Computed values

Sc3TeCl7 [P3m1, No. 156]; r2SCAN+rVV10; volume 27.6 Å³/atom
Rh4GaSi3 (rhodium gallium silicide) [R3, No. 146]; r2SCAN meta-GGA; volume 13.2 Å³/atom
V2CrGe6 (vanadium chromium germanide) [C222, No. 21]; r2SCAN meta-GGA; volume 14.5 Å³/atom
Sc4GaC2S [P-6m2]; r2SCAN meta-GGA; volume 16.4 Å³/atom
Li4Sr2PbSn [Pmm2]; r2SCAN meta-GGA; volume 26.5 Å³/atom
Ti2CuN (titanium copper nitride) [Cmcm, No. 63]; r2SCAN meta-GGA; volume 12.0 Å³/atom
Fr2RbV3F12 (francium rubidium vanadium fluoride) [R-3, No. 148]; r2SCAN+U; volume 17.5 Å³/atom
NiPd5As (nickel palladium arsenide) [P4/mmm, No. 123]; r2SCAN meta-GGA; volume 15.2 Å³/atom
Ca3Pd2Ge7 (calcium palladium germanide) [Cmmm, No. 65]; r2SCAN meta-GGA; volume 20.3 Å³/atom
intermetallic FeCo5 [P-3m1, No. 164]; r2SCAN meta-GGA; volume 11.1 Å³/atom
intermetallic TaPd6Ga [P4/mmm, No. 123]; r2SCAN meta-GGA; volume 14.9 Å³/atom
C21H16N2 [P-1, No. 2]; r2SCAN+rVV10; volume 9.4 Å³/atom
LaRuGe2 (lanthanum ruthenium germanide) [Pnma, No. 62]; r2SCAN meta-GGA; volume 20.6 Å³/atom
NaCu2HgF8 (sodium copper mercury fluoride) [I422, No. 97]; r2SCAN meta-GGA; volume 12.4 Å³/atom
TmNiGa2 [Cmcm]; r2SCAN meta-GGA; volume 16.4 Å³/atom
Zr3Pt4Si4 [Immm]; r2SCAN meta-GGA; volume 16.2 Å³/atom
intermetallic CaLa2Al2 [Cmmm, No. 65]; r2SCAN meta-GGA; volume 32.6 Å³/atom
Ti6PdSb2 (titanium palladium antimonide) [P-62m, No. 189]; r2SCAN meta-GGA; volume 18.0 Å³/atom
Sr3Ir4Si4 (strontium iridium silicide) [I-43m, No. 217]; r2SCAN meta-GGA; volume 19.6 Å³/atom
BaCaGa4O8 (barium calcium gallium oxide) [P-31m, No. 162]; r2SCAN meta-GGA; volume 13.7 Å³/atom [lab value: BaCaGa4O8 (Imm2): volume 14.01 Å³/atom (293 K, diffraction)]
Zr5CdPb3 [P63/mcm]; r2SCAN meta-GGA; volume 22.7 Å³/atom
ReBrCl6 [C2/c, No. 15]; r2SCAN+rVV10; volume 26.5 Å³/atom
(Br3)(AsF6) [P-1, No. 2]; r2SCAN+rVV10; volume 18.8 Å³/atom
Hf2Cu2Ga [P4/mbm]; r2SCAN meta-GGA; volume 16.4 Å³/atom
Hf2ZrIr2CuAl3 [Amm2, No. 38]; r2SCAN meta-GGA; volume 16.8 Å³/atom
Gd2Zr2O5Se2 [I4/mmm, No. 139]; r2SCAN meta-GGA; volume 17.7 Å³/atom
Li2GeSiS4 [Pmn2_1, No. 31]; r2SCAN meta-GGA; volume 20.4 Å³/atom
ThSe4Br6 [P-1, No. 2]; r2SCAN+rVV10; volume 32.9 Å³/atom
SrPd7Bi2P2 (strontium palladium bismuth phosphide) [C2/m, No. 12]; r2SCAN meta-GGA; volume 19.7 Å³/atom
Tl6MgCl8 (thallium magnesium chloride) [Fm-3m, No. 225]; r2SCAN+rVV10; volume 32.9 Å³/atom
Cu3GaV4O14 [P1]; r2SCAN+U; volume 13.0 Å³/atom
intermetallic BaPdCuAl5 [Imm2, No. 44]; r2SCAN meta-GGA; volume 19.3 Å³/atom